Crystal  Symmetry  Case  Theory  Remark  Volume [A^3/atom]  experiment
tetragonal Ag2Bi2O4Se2Zr  I4/mmm  biaxially strained by -1.5% in the (001) plane  PET-OMAD-S (machine-learned potential)  -  15.9  -
hexagonal CrN  P63/mmc  uniaxial strain ∥ [1-100]: -2%  MACE-MPA-0 (machine-learned potential)  -  8.0  unstrained CrN (Fm-3m): volume 8.92 Å³/atom (diffraction)
trigonal CdO6TeTi  P312  -  SevenNet-l3i5 (machine-learned potential)  -  12.9  -
Mg2BiSbN4  Pmn21  -  GGA-PBEsol  -  15.1  -
Mg3ZnSe3Te  Pm  -  MACE-MPA-0 (machine-learned potential)  -  27.9  -
trigonal Hf3S7SeSn  P3m1  -  r²SCAN+D3(BJ)  -  22.7  -
tetragonal AuIn3Sb4  P4/mmm  -  MS-B86bl  -  26.7  -
orthorhombic Ba2CaS4Sr  Imma  -  r²SCAN  -  29.1  -
trigonal Ge12PbSn3  P3m1  uniaxial strain ∥ [11-20]: +0.5%  PET-OMat-S (machine-learned potential)  -  27.5  -
orthorhombic CN2OSe2  P212121  -  rev-vdW-DF2  -  18.2  -
triclinic CdHf4Pt4Zn3  P-1  biaxially strained by -1.2% in the (010) plane  r²SCAN  -  17.2  -
CaPS3  R-3  -  rev-vdW-DF2  -  23.4  -
monoclinic Gd2O3  C2/m  -  SevenNet-l3i5 (machine-learned potential)  -  14.8  Gd2O3 (Ia-3): volume 15.70 Å³/atom (diffraction)
monoclinic C4H4N6S2  C2/c  at 8 GPa  HSE06+D3(BJ)  doubtful: the cell isn't fully relaxed  8.9  C4H4N6S2 (C2/c) at ambient pressure: volume 11.82 Å³/atom (293 K, diffraction)
tetragonal Li3S4Sb  I4/mmm  at 1.5 GPa  GGA-PBEsol  -  16.7  -
SrCu2SiS4  P-42c  -  GGA-PBEsol  -  20.6  -